Simulation summary

PdCoNi$_2$ (P-6m2, No. 187) by PBE -> crystal density 9.615 g/cc, nearest-neighbor distance averaged over all atoms 2.490 Å, lattice constant a 2.605 Å, cell parameter along the c axis 8.310 Å, average Ni-site bond length (12 nearest neighbors) 2.585 Å
NbZr$_2$HfSe$_8$ (R3m, No. 160), external pressure of 4 GPa by CHGNet 0.3.0 (machine-learned potential) -> V/N 21.4 Å^3/atom
Pt$_2$NaS$_3$ (R-3m, No. 166) by r²SCAN -> calculated lowest direct bandgap 1.237 eV
SnGaScMgN$_4$ (Pm, No. 6), biaxially strained by +1.2% in the (100) plane by PBEsol -> lowest zone-center optical phonon frequency (negative if imaginary) 100.7 1/cm
PbTlI$_3$ (Cmcm, No. 63) by PBE -> ΔE$_f$ -0.78 eV atom⁻¹
Ni$_2$BaAs$_2$ (C2/m, No. 12), biaxially strained by +1.6% in the (001) plane by WC -> calculated energy band gap 0.00 eV [lab value: unstrained Ni2BaAs2 (C2/m): band gap = 0 eV (a metal, no gap)]
MnAs (Fm-3m, No. 225) by PET-OMat-S (machine-learned potential) -> relative total energy (Pnma phase taken as zero) 188.5 meV/atom
SnNb$_2$WS$_8$ (C2/m, No. 12) by GFN1-xTB (tight binding) -> V/N 17.4 Å^3/atom